Calculated properties

crystal	symmetry	measured	theory	volume [Å³/atom]
BiCuS₂	Pm	BiCuS2 (Pnma): volume = 21.85 Å³/atom (diffraction)	DFT (r2SCAN)	22.4
Ba5Si6	Cmmm	-	DFT (r2SCAN)	29.7
Mn₂CrGe	Fm-3m	-	DFT (r2SCAN)	14.6
Ca2AlRhO5	Cmc21	-	DFT (r2SCAN)	11.4
BaTc₂O₈	C2/m	-	DFT (r2SCAN)	16.4
BaCu₃Te₃	P6₃/m	-	r2SCAN+rVV10	27.6
C₈H₅NO₄	Pna2₁	-	r2SCAN+rVV10	9.9
RbGa(SeO₃)(SeO₄)	R-3m	-	DFT (r2SCAN)	15.6
Ba₂CaWO₆ (barium calcium tungstate)	R-3	Ba2CaWO6 (I4/m): volume = 14.81 Å³/atom (diffraction)	DFT (r2SCAN)	14.8
Ag₇As	Fm-3m	-	DFT (r2SCAN)	17.5
NiIrGa	C2/m	-	DFT (r2SCAN)	12.9
NiBi₃	Im-3	-	r2SCAN+rVV10	27.1
MgAl5	P1	-	DFT (r2SCAN)	16.9
RbCrP₂Se₆S	C2	-	r2SCAN+rVV10	26.9
SrCaAuSi₃	Fmmm	-	DFT (r2SCAN)	22.4
La₂YScS₄	P2/m	-	DFT (r2SCAN)	22.3
CdAs2	P41212	-	r2SCAN+rVV10	27.0
LaNbPO	P4/nmm	-	DFT (r2SCAN)	18.9
Zr₂FeZn₃	R-3m	-	DFT (r2SCAN)	16.3
In3SbTe2	I4/mmm	-	r2SCAN+rVV10	28.8
Ti₃PdN	Imma	-	DFT (r2SCAN)	13.7
Ni₂Cu₃Ga₈	Cmmm	-	DFT (r2SCAN)	14.5
La₄Pt₉Al₂₄	P-1	-	DFT (r2SCAN)	17.6
Ba4Ag3Sn	Pmm2	-	DFT (r2SCAN)	37.5
C5H15Cl2NPW	P-1	-	r2SCAN+rVV10	10.6
La₂MgTcO₆	C2/m	-	DFT (r2SCAN)	12.5
SnSbTe₄	C2/m	-	r2SCAN+rVV10	31.2
CoVTe₄	Pmn2₁	-	r2SCAN+rVV10	24.4
La₃CoAg	C2/m	-	DFT (r2SCAN)	28.1
Ba₃PtBi₃	C2/m	-	r2SCAN+rVV10	35.9
KLi2UBr6	C2/c	-	r2SCAN+U	36.5
DyErCl₆	C2	-	r2SCAN+rVV10	29.4